First-principles data

| crystal | space group | case | theory | remark | result | measured |
|---|---|---|---|---|---|---|
| MnVO4 | Imma | (001) surface | r2SCAN+U | - | adsorption energy of H2O at a cation site -0.74 eV; adsorption energy of CO at a cation site -0.28 eV; cation-site adsorption energy of CO relative to that of H2O 0.46 eV | - |
| Ca4Bi2O(001) slab | I4/mmm | - | DFT-r2SCAN | - | specific surface energy 0.4 J/m2 | - |
| ReSi23O48 | P1 | - | DFT-r2SCAN | the magnetic order is undecided | largest site-resolved magnetic moment 0.41 μB; μ0M 0.01 T; energy change from FM to the most stable non-FM ordering 0.0 meV per magnetic atom | - |
| TiSi2O6 | C2/c | - | DFT-r2SCAN | - | ion-clamped dielectric constant (r²SCAN) 3.39 | - |
| La12Y11GaO24(O2)12 | Cm | - | DFT-r2SCAN | - | B0 135 GPa | - |
| Ca3GaAs3 | Pnma | - | r2SCAN+rVV10 | - | formation energy from the elements -1.2 eV per atom | - |
| elemental silicon-I | - | - | r2SCAN+rVV10 | - | average volume per atom 20 Å³ per atom | volume = 20.02 Å³/atom (298 K, diffraction) |
| Pb27Ti2TaO33 | P1 | - | r2SCAN+rVV10 | - | modulus of rigidity (G) 21 GPa; modulus of elasticity in tension 55 GPa | - |
| La2Ir7(0001) slab | R-3m | - | DFT-r2SCAN | - | r2SCAN molecular adsorption energy of H2O -0.81 eV | - |
| portlandite hydrated lime(0001) slab | - | - | r2SCAN+rVV10 | - | ionization potential 5.1 eV | - |
| Pd5Bi2 | C2/m | - | DFT-r2SCAN | - | B0 125 GPa | - |
| GdPaAs2 | P4/mmm | - | DFT-r2SCAN | - | elongation of the Wulff shape 1.02; Wulff shape flatness 1; ⟨γ⟩_Wulff 0.89 J/m2; formation energy of a 5-nanometer particle -1.266 eV per atom; equilibrium morphology sphericity 0.81 | - |
| Sr2Ag2Sn | C2/c | - | DFT-r2SCAN | - | modulus of rigidity (G) 20 GPa; modulus of elasticity in tension 53 GPa | - |
| Sr16InRh7Ta8O48(100) slab | I4/m | - | DFT-r2SCAN | - | specific surface energy 2.2 J/m2 | - |
| Cs2ZnZrSe4 | Fddd | - | DFT-HSE06 | - | computed energy band gap 3.5 eV | - |
| Sb8Se9S3 | P-1 | interstitial Ni atom | r2SCAN+rVV10, against HSE06's band edges | - | donor level below the CBM 0.77 eV; ionization energy of the deepest defect level, measured from the nearer band edge 0.71 eV | - |